How well do first-principles methods describe rhombohedral LaCoO3?

Formation energy
- lab: -1232 kJ/mol, or -2.554 eV/atom (formation enthalpy, powder, 298.15 K, acid solution calorimetry)
- calculated, hybrid DFT (HSE06): -2.472 eV/atom
- calculated, DFT (PBEsol): -2.32 eV/atom
- calculated, r2SCAN+rVV10: -2.626 eV/atom
- calculated, DFT (PBE): -2.36 eV/atom
- calculated, r2SCAN+U+rVV10: -2.547 eV/atom
- calculated, DFT (r2SCAN): -2.544 eV/atom
- calculated, r2SCANh: -2.604 eV/atom
- calculated, the learned potential PET-OMATPES, at its own relaxed structure and not DFT's: -2.549 eV/atom
- calculated, r2SCAN+U: -2.546 eV/atom
- calculated, vdW-DF: -2.435 eV/atom
- calculated, DFT-LDA: -2.672 eV/atom

Highest zone-center phonon (calculated without LO-TO splitting)
- lab: 677 cm⁻¹ (Raman)
- calculated, r2SCAN+U: 686 cm⁻¹